cubic lead hafnate (space group Pm-3m), optimization started from an orthorhombic Pmmm cell | HSE06@PBE | calculated smallest direct gap 3.520 eV [lab value: PbHfO3 (perovskite, Pbam): band gap 3.4 eV (optical measurement)]
HgSO4 (space group F-43m) | HSE06 | calculated smallest direct gap 3.576 eV
orthorhombic W2MoO9 (space group Cmmm) | r²SCAN | calculated smallest direct gap 1.330 eV
trigonal InAl2Sb3 (space group P3m1), under 1.5 GPa | GW (G0W0 from LDA) | calculated smallest direct gap 1.154 eV